According to DFT-PBEsol, PtPdAgIn (space group Cmm2) has a calculated E_gap of 0.00 eV. According to DFT-HSE06, Zr3Ti3Zn2Si (space group P-62m, hexagonal) has a calculated E_gap of 0.00 eV. Experimentally, unstrained Mg2Si (antifluorite, Fm-3m) has a band gap of 0.78 eV. At the PBEsol+D3(BJ) level, magnesium silicide (space group Fm-3m, cubic) (uniaxial strain ε = -1.2% along [001]) shows a calculated E_gap of 0.00 eV. In the lab, unstrained MnO (Fm-3m) shows a band gap of 4.1 eV (powder, O K-edge x-ray emission and absorption). According to DFT-HSE06, MnO (space group P63mc) (on the lattice of CdO) has a calculated E_gap of 0.64 eV.